Task: estimate the hybrid DFT (HSE06) result for SnHfS<sub>4</sub> (P-3m1).
Answer: computed band gap 1.74 eV

Q: What does DFT-PBE give for TaNi3GeSi3 (Pm)?
A: The density of states within about 0.2 eV of the Fermi level is 0.416 states/eV per atom.

Q: What does DFT-PBEsol give for GaIn<sub>2</sub>N<sub>3</sub> (Pm)?
A: The shortest distance from Ga to its first shell of neighbours is 1.957 Å and the longest distance from Ga to its first shell of neighbours is 2.010 Å.

Q: What does PBEsol+D3(BJ) give for ZnCdCl<sub>4</sub> (C2/m) (+4.5% shear strain between [010] and [001])?
A: The energy relative to the unstrained cell is 3.132 meV/atom and the shear stress is 1.048 GPa.

Q: What does PBE+D3(BJ) give for Ti<sub>2</sub>CS<sub>2</sub> (I4/mmm) (+0.5% biaxial strain in the (001) plane) (remark: doubtful)?
A: The density of states within about 0.2 eV of the Fermi level is 0.263 states/eV per atom.

Task: estimate the MACE-MPA-0+D3(BJ) (machine-learned potential) result for Hg<sub>2</sub>K<sub>2</sub>AsSb (P-6m2).
Answer: lowest optical phonon at the zone centre (negative if imaginary) -26.92 cm⁻¹

Task: estimate the DFT-PBEsol result for cesium tin(IV) iodide double perovskite.
Answer: lattice constant a 11.56 Å, density 4.932 g/cm³ and mean distance to the nearest neighbour 3.142 Å
Experiment gives Cs2SnI6 (Fm-3m) a = 11.653 Å (powder, diffraction).

Q: What does r2SCAN0 give for nickel phosphorus trisulfide (C2/m)?
A: The computed band gap is 4.08 eV.
Measurements on it find a band gap of 1.8 eV (monoclinic layered, single crystal, spectroscopic ellipsometry).

Q: What does DFT-PBEsol give for SiGe (P3m1)?
A: The elastic Debye temperature is 451.5 K.

Q: What does DFT-PBE give for L12 lanthanum tristannide (Pm-3m)?
A: The shear modulus (Hill average) is 27.44 GPa, the Young's modulus (Hill average) is 70.61 GPa, the elastic constant C11 is 80.59 GPa, the elastic constant C12 is 42.43 GPa, the elastic constant C44 is 35.01 GPa and the Drude plasma energy (mean over directions) is 6.807 eV.
When it is measured, the Young's modulus is 64 GPa (nanoindentation), the C11 is 70.5 GPa (295 K, inelastic neutron scattering), the C12 is 42 GPa (295 K, inelastic neutron scattering) and the C44 is 33.5 GPa (295 K, inelastic neutron scattering).

Q: What does DFT (r2SCAN) give for CeAlSn (I41md)?
A: The density of states within about 0.2 eV of the Fermi level is 1.716 states/eV per atom, the spin polarisation near the Fermi level is 86.55 % and the largest spin moment on one atom is 0.957 μB.

Task: estimate the DFT-PBEsol result for BaSrRuO4 (I4mm) (+1% biaxial strain in the (001) plane).
Answer: computed band gap 0.00 eV